formula; space group; case; functional; calculated E_gap [eV]; experiment
LiMg2Zn; Fm-3m; on the lattice of LiMg2Hg; vdW-DF-C09; 0.0; -
alpha-gallium nitride; -; -; PBE+D3; 1.7; band gap = 3.4 eV (wurtzite, optical)
tin nitride; Fd-3m; at 20 GPa; PBEsol; 1.4; Sn3N4 (γ, spinel, Fd-3m) at ambient pressure: band gap = 1.55 eV
hafnium silicate; F-43m; on the lattice of TiSiO4; HSE06; 6.5; unstrained HfSiO4 (amorphous): band gap = 6.0 eV
InGaN2; P4/mmm; -; PBEsol+D3(BJ); 0.0; In0.5Ga0.5N (alloy, wurtzite, P63mc): band gap = 1.75 eV (film, 295 K, optical absorption)
GeSiN2; P3m1; -; HSE06; 2.1; -
Pb4Sn2P2O13; Imm2; -; PBE; 0.9; -
ZrTiSi2; Pmn21; +1% biaxial strain in the (010) plane; PBE; 0.0; -